## triclinic TaBi3O7 (P-1)
SevenNet-0+D3(BJ) (machine-learned potential) results
bulk modulus B: 100 GPa

## monoclinic RuCr3As4 (P2/m)
PET-OMat-S (machine-learned potential) results
bulk modulus B: 108 GPa

## Mo3Al (Fm-3m)
GGA-PBE results
bulk modulus B: 215 GPa

## NaCl-type magnesium selenide
GGA-PBEsol results
bulk modulus B: 65 GPa
expt.: bulk modulus 62.8 GPa (powder, energy-dispersive X-ray diffraction under pressure)

## tetragonal Fe3Pd2 (I4/mmm)
SevenNet-0 (machine-learned potential) results
bulk modulus B: 249 GPa

## orthorhombic Sn2Ni2Cu3Ag (Pmm2)
PET-OMat-S (machine-learned potential) results
bulk modulus B: 116 GPa

## As (Pm-3m)
GGA-PBE results
bulk modulus B: 78 GPa
expt.: As (R-3m): bulk modulus 63.1 GPa (298 K)

## orthorhombic AlGaAsP (I2_12_12_1)
PET-OMAD-S (machine-learned potential) results
bulk modulus B: 74 GPa

## LuAgSeTe (R3m)
PET-OMat-S+D3(BJ) (machine-learned potential) results
bulk modulus B: 59 GPa

## monoclinic hafnium oxide (P2_1/c)
GGA-PBE results
bulk modulus B: 204 GPa
expt.: bulk modulus 195 GPa (X-ray diffraction under pressure)

## α-HGaO2
SevenNet-0 (machine-learned potential) results
bulk modulus B: 139 GPa

## tetragonal Zn2BTaAs4 (I-4)
PET-MAD-S 1.6 (machine-learned potential) results
bulk modulus B: 78 GPa